Computed values

Formula & Space group & Method & Remark & Calculated E_gap [eV] & experiment \\
\hline
ReTmNa₂N₄ & Pmn2₁ & HSE06 & 4f levels left out & 3.7 & - \\
ZnNaHP₂O₇ & P1̄ & HSE06 & - & 6.8 & - \\
Mo₂WO₆ & P4₂/mnm & HSE06 & - & 1.3 & - \\
C₁₂H₂₀Cl₈N₂Ni₃O₂ & P1̄ & HSE06 & - & 4.2 & - \\
Ba₂PtO₈H₈ & Pbca & HSE06 & - & 4.4 & - \\
AlTaVO6 & P42nm & HSE06 & - & 3.1 & - \\
Ga₃Zn₂Ag₆ & R3̄m & r²SCAN & - & 0.0 & - \\
vacancy-ordered double perovskite Rb2TeBr6 & Fm-3m & HSE06 & - & 2.4 & optical gap = 2.19 eV (optical) \\
BaCaMg10 & Pmmm & r²SCAN & - & 0.0 & - \\
V₂BiLaO₈ & I4̄m2 & HSE06 & - & 4.5 & - \\
CdAgRbBr₄ & P2₁/m & HSE06 & - & 3.5 & - \\
C₁₂H₁₂O₇ & P1̄ & HSE06 & - & 4.1 & - \\